DFT results

1. InSb (space group Cmcm), neutral Sb vacancy (next to 6 In), 24-atom cell: DFT (PBE) DOS near EF (about ±0.4 eV) 0.443 states/eV per atom
2. marcasite-type FeSe2 (space group Pnnm): PET-OMat-S (machine-learned potential) formation energy from the elements -0.36 eV/atom [experiment: formation enthalpy -108.7 kJ/mol (powder, 298.15 K, assessed thermochemical data)]
3. GeSiO4 (space group P21), (001) surface, 7.0 Å film: r2SCAN meta-GGA CBM depth below vacuum 4.85 eV
4. BiNa3O4 (space group P2/c): HSE06+D3(BJ) calculated energy gap between occupied and unoccupied states 2.544 eV
5. TiZrHf2O8 (space group I-4), copper-for-titanium substitution, 1 in 4: RPBE (remark: doubtful) total magnetic moment per cell 0.000 μ_B, maximum local spin moment 0.000 μ_B
6. HgNa2O2 (space group I4/mmm): PBE0@PBE calculated direct band gap 4.061 eV
7. In8CuAu (space group C222): PET-OMAD-S (machine-learned potential) formation energy from the elements -0.05 eV/atom
8. RbCsO (space group F-43m): DFT (PBEsol) crystallographic density Dx 4.752 g/cc, average nearest-neighbor distance ⟨dNN⟩ 2.985 Å, mean interatomic distance between rubidium and its 4 nearest neighbouring atoms 2.985 Å, mean interatomic distance between cesium and its 4 nearest neighbouring atoms 2.985 Å
9. TiSiC2 (space group P63mc): PET-OMat-S+D3(BJ) (machine-learned potential) atomic volume 11.6 Å^3/atom
10. (11-20)-oriented Al2CTe surface (space group R3m), 10.8 Å film: DFT-LDA (remark: doubtful: it includes the strain energy of another functional's geometry) E_surf 0.60 J m⁻²
11. (010)-oriented TiHfN surface (space group Cmmm), 7.5 Å film: DFT (PBEsol) workfunction 3.64 eV
12. BiSbTe3, indium-for-bismuth substitution in a sheet, 1 in 4: HSE06@PBE (remark: doubtful) VBM depth below vacuum 5.32 eV